crystal & space group & system & theory & remark & result & experiment \\
\hline
(110) GaP surface & - & 7.7 Å thin film & HSE06@PBE & - & IP 5.81 eV & ionisation energy 5.95 eV ((110) face) \\
Zr2CSn MAX phase & P63/mmc & neutral C vacancy, 32-atom cell, from the pure elements & r2SCAN+D3(BJ) & doubtful: it includes the strain energy of another functional's geometry & energy of formation 3.43 eV & - \\
PbSe & - & sheet & DFT (PBE) & - & electron affinity 3.25 eV & - \\
BiO$_3$Ru & R3c & - & HSE06 hybrid DFT & - & theoretical energy gap 0.00 eV & - \\
(100) CGe$_2$Si$_3$ surface & I-4m2 & 5.4 Å thin film & DFT (PBEsol) & - & average nearest-neighbor distance 2.169 Å; height difference between the highest and lowest nuclei in the film 4.720 Å; min. internuclear distance 1.876 Å & - \\
Ir$_3$MnSi$_4$ & R3 & - & PET-OMat-S (machine-learned potential) & - & cell volume per atom 13.5 Å³ per atom & - \\
Mo$_2$S$_3$Se & Imm2 & - & r2SCAN+D3(BJ) & - & cell parameter a 3.201 Å; b 25.05 Å; c-axis length 5.542 Å & - \\
1T-Se$_2$Ti & - & sheet, 2-layer & PBE+D3(BJ) & - & density of states N(E) averaged over approximately E$_F$ ± 0.2 eV 0.287 states/eV per atom & - \\
C$_3$Hf$_4$N & R-3m & phosphorus at the carbon position (site 2 of 2), 1 in every 12 substituted & DFT (PBE) & doubtful: it includes the strain energy of another functional's geometry & energy of substitution 1.21 eV & - \\
Ge$_2$SeTe & Cm & neutral tellurium-on-selenium antisite (site 2 of 3), 36-atom supercell & DFT-LDA & - & theoretical width of the largest electronic gap close to E$_F$ 0.311 eV; theoretical electronic gap between occupied and empty levels 0.311 eV & - \\
HfZrSe4 & P21/m & sheet, 2 layers & PBE+D3(BJ) & - & theoretical energy gap 0.31 eV & - \\
Al$_4$GaP$_5$ & Cm & neutral vacant phosphorus site (site 3 of 5), 30-atom supercell & r2SCAN meta-GGA & doubtful: the moment doesn't fit the electron count, so bands are partly filled on this k-mesh & theoretical width of the largest electronic gap close to E$_F$ 1.039 eV; theoretical electronic gap between occupied and empty levels 0.000 eV & - \\
HfMgO$_5$Ti & Amm2 & - & r2SCAN meta-GGA & - & calculated density 5.602 g/cm³; average nearest-neighbor distance 1.953 Å; cell parameter a 10.17 Å; b 3.859 Å; c-axis length 9.989 Å; mean interatomic distance between hafnium and its 6 nearest neighbouring atoms 2.066 Å & - \\
HfSi$_4$Ti & Amm2 & - & PET-OMat-S (machine-learned potential) & - & ΔE$_f$ -0.55 eV atom⁻¹ & - \\
HfO$_8$TiZr$_2$ & Fmm2 & - & AM05+U & - & theoretical width of the largest electronic gap close to E$_F$ 3.803 eV; theoretical electronic gap between occupied and empty levels 3.803 eV & - \\
CdS$_3$SeZn$_3$ & R3m & - & r2SCAN meta-GGA & - & cell parameter a 7.903 Å; c-axis length 9.631 Å & - \\
Ag & - & (001) film, roughly 12 angstroms thick & revPBE & - & E$_{vac}$ − E$_F$ 4.08 eV & - \\
Ga2Al2As3Sb & C2 & P substituting for As (site 1 of 2), 1 in 12 & GLLB-SC & - & theoretical width of the largest electronic gap close to E$_F$ 1.639 eV; theoretical electronic gap between occupied and empty levels 1.639 eV & - \\
Co$_3$NiSi$_4$ & R3 & - & optB88-vdW & - & density of states N(E) averaged over approximately E$_F$ ± 0.4 eV 0.336 states/eV per atom & - \\
LiGe & I41/a & (110) surface, 7.0 Å film & DFT (PBE) & - & surface energy σ 0.49 J/m2 & - \\
(11-20) HgPbS$_2$ surface & R3m & 6.1 Å thin film & MACE-MPA-0 (machine-learned potential) & - & surface energy σ 0.21 J/m2 & - \\
Sr2TiNbO6 & I4/m & Ba substituting for Sr, 1 in 6 & r2SCAN meta-GGA & - & cell parameter a 5.640 Å; c-axis length 7.983 Å; average distance from the dopant site to its 12 nearest neighbors 2.845 Å; change in average atomic volume 1.119 % & - \\
C$_4$GeSi$_3$Sn$_2$ & P3m1 & - & DFT (PBE) & - & density of states N(E) averaged over approximately E$_F$ ± 0.4 eV 0.181 states/eV per atom & - \\
As$_2$Se$_3$ & - & sheet & DFT-LDA & doubtful: it relaxed to a cell whose proportions differ from the given one's by over 8% & IP 4.97 eV & - \\